DFT results

cubic K2AgSbCl6 by HSE06@PBE -> theoretical lowest direct band-gap energy E_dir 3.339 eV
In4P3As (Cm) by DFT-PBEsol -> theoretical lowest direct band-gap energy E_dir 0.285 eV
MoSTe (P6_3mc) by DFT (LDA) -> theoretical lowest direct band-gap energy E_dir 1.324 eV
In2PAs (Pmn2_1), applied [010]–[001] shear of +2.25% by hybrid DFT (HSE06) -> theoretical lowest direct band-gap energy E_dir 0.904 eV
Zn2SeTe (R3m), +2% uniaxial strain along [0001] by RPBE -> theoretical lowest direct band-gap energy E_dir 0.662 eV [experimental value: unstrained ZnSe0.5Te0.5 (alloy, F-43m): band gap = 2.3 eV]
HfZrO4 (P-4m2), +3.6% shear strain between [001] and [110] by AM05 -> theoretical lowest direct band-gap energy E_dir 4.261 eV
InGa2P3 (P3m1), -3% uniaxial deformation along [0001] by DFT-PBEsol -> theoretical lowest direct band-gap energy E_dir 0.924 eV
Bi3SbSeTe5 (Pm), uniaxial [100] strain of -2.4%, laterally clamped by PBE+D3(BJ) -> theoretical lowest direct band-gap energy E_dir 0.199 eV
Ga2Al2GeO8 (Cm), +2% uniaxial deformation along [001] by HSE06@PBE -> theoretical lowest direct band-gap energy E_dir 4.784 eV
ScCu2InO4 (C2/m), -3% biaxial strain in the (010) plane by DFT-PBEsol -> theoretical lowest direct band-gap energy E_dir 1.395 eV
MgZnTe2 (P-4m2), +0.8% biaxial strain in the (110) plane by PBE+D3(BJ) -> theoretical lowest direct band-gap energy E_dir 1.420 eV
Al3GaO6 (R3) by PBE0 -> theoretical lowest direct band-gap energy E_dir 7.187 eV [experimental value: Al3GaO6 (alloy, R-3c): band gap = 7.88 eV (film, XPS energy-loss onset)]
InGaP2 (P3m1), (0001) in-plane biaxial strain of +1.6% by r2SCAN+D3(BJ) -> theoretical lowest direct band-gap energy E_dir 0.926 eV [experimental value: unstrained Ga0.5In0.5P (alloy, F-43m): band gap = 1.9 eV (298 K, direct, disordered, lattice-matched to GaAs, spectroscopic ellipsometry)]
Sn4S5Se2Te (Cm) by rSCAN -> theoretical lowest direct band-gap energy E_dir 0.350 eV
SnSSe (P-3m1) by PBE0@PBE -> theoretical lowest direct band-gap energy E_dir 2.529 eV
SrSnBr4 (P4/nmm), P = 1 GPa by rVV10 -> theoretical lowest direct band-gap energy E_dir 2.543 eV